First-principles data

With SevenNet-0 (machine-learned potential), we obtain for Hf2Co12P7 [P-6] a bulk modulus of 220 GPa.
With PBE, we obtain for CoNi2SO6 [R3] a volume of 9.7 Å³/atom.
Calculations on InBSb2 [R3m] with SevenNet-l3i5 (machine-learned potential) (remark: without LO-TO splitting) yield a highest zone-center phonon frequency of 349 cm-1.
With PBE+D3, we obtain for LiAgCl2 [R-3m] a formation energy of -1.20 eV/atom.
Experiment gives AuIn2 (Fm-3m) a volume of 22.91 Å³/atom (diffraction). Calculations on blue gold (AuIn2) with rSCAN yield a volume of 23.7 Å³/atom.
Calculations on MoReS3Se [P3m1] with MACE-MPA-0 (machine-learned potential) (remark: doubtful: it includes the strain energy of another functional's geometry) yield a formation energy of -0.51 eV/atom.
In experiments on Bi2SeTe2 (R-3m), the formation enthalpy is -112 kJ/mol. With LDA, we obtain for Bi2SeTe2 [R-3m] a formation energy of -0.28 eV/atom.
Calculations on Pt3RhAl4 [R3] with PBEsol yield a density of 11.61 g/cm³, a mean distance to the nearest neighbour of 2.551 Å, a lattice constant a of 6.857 Å, a lattice constant c of 8.394 Å and a mean distance from the Rh site to its 7 nearest neighbours of 2.582 Å.
With PET-OMat-S (machine-learned potential), we obtain for WMo2CrN4 [P3m1] (-1.5% uniaxial strain along [0001]) an energy relative to the unstrained cell of 3.976 meV/atom and a uniaxial stress, positive in tension of -9.170 GPa.
With PET-OMat-S (machine-learned potential), we obtain for Cu3Co2Ni3 [P-4m2] a bulk modulus of 179 GPa.
Calculations on ScTaInC [P63mc] (+1.6% biaxial strain in the (0001) plane, other dimensions held) with PBEsol yield a density of states within about 0.2 eV of the Fermi level of 0.278 states/eV per atom, an energy relative to the unstrained cell of 8.492 meV/atom and a mean in-plane stress, positive in tension of 5.387 GPa.
In the lab, unstrained TiCu (P4/nmm) shows a volume of 14.22 Å³/atom (diffraction). Calculations on γ-TiCu (+0.75% (110) biaxial strain) with PBEsol yield a volume of 14.0 Å³/atom.
Calculations on AgTaO3 [Pm-3m] (-2% biaxial strain in the (001) plane) with CHGNet 0.3.0 (machine-learned potential) yield an energy relative to the unstrained cell of 14.18 meV/atom and a mean in-plane stress, positive in tension of -9.710 GPa.
With PBE, we obtain for Sr2SbNbO6 [P4/mmm] a volume of 14.7 Å³/atom.
Calculations on ordered Hf0.5Ti0.5N [P4/mmm] (in the unit cell of HfZrN2) with r²SCAN yield an elastic constant C13 of 85.31 GPa, an elastic constant C33 of 366.6 GPa, an elastic constant C44 of 134.1 GPa, a Poisson's ratio (Hill average) of 0.199, a longitudinal speed of sound in a polycrystal of 6.383 km/s and a transverse speed of sound in a polycrystal of 3.914 km/s.
With PBE+U, we obtain for K2MnAs2O7 [P-421m] a formation energy of -2.02 eV/atom.
Calculations on a sheet of SnGeTe2 with PBEsol (remark: doubtful) yield an electron affinity of 3.30 eV.
Calculations on BaAl2ZrO6 [Imm2] with SevenNet-0 (machine-learned potential) (remark: without LO-TO splitting) yield a highest zone-center phonon frequency of 741 cm-1.
With PBE, we obtain for Cu3In [Pm-3m] (in the unit cell of Cu3Ge) an elastic constant C44 of 92.69 GPa, a Poisson's ratio (Hill average) of 0.365, a longitudinal speed of sound in a polycrystal of 5.151 km/s, a transverse speed of sound in a polycrystal of 2.376 km/s and an elastic Debye temperature of 339.5 K.
Calculations on ZrSiC2 [P6_3mc] with PBEsol yield a mean electron effective mass of 0.21 m_e.
Calculations on Zr3Ge3N8 [C2] (under biaxial strain of +1% in the (100) plane, other dimensions fixed) with PBEsol yield a mean electron effective mass of 0.66 m_e.
With MACE-MPA-0 (machine-learned potential), we obtain for anti-Ruddlesden-Popper Ba4Sb2O a formation energy of -1.54 eV/atom.
Calculations on cadmium gallium selenide (CdGa2Se4) [P1] with PET-OMat-S (machine-learned potential) yield a formation energy of -0.59 eV/atom.
With PBE, we obtain for Ta2Ag [P-3m1] an elastic constant C13 of 91.42 GPa, an elastic constant C33 of 391.6 GPa, an elastic constant C44 of 28.14 GPa, a Drude plasma energy (mean over directions) of 5.990 eV, a Drude plasma energy (in the basal plane) of 4.166 eV and a Drude plasma energy (along c) of 8.541 eV.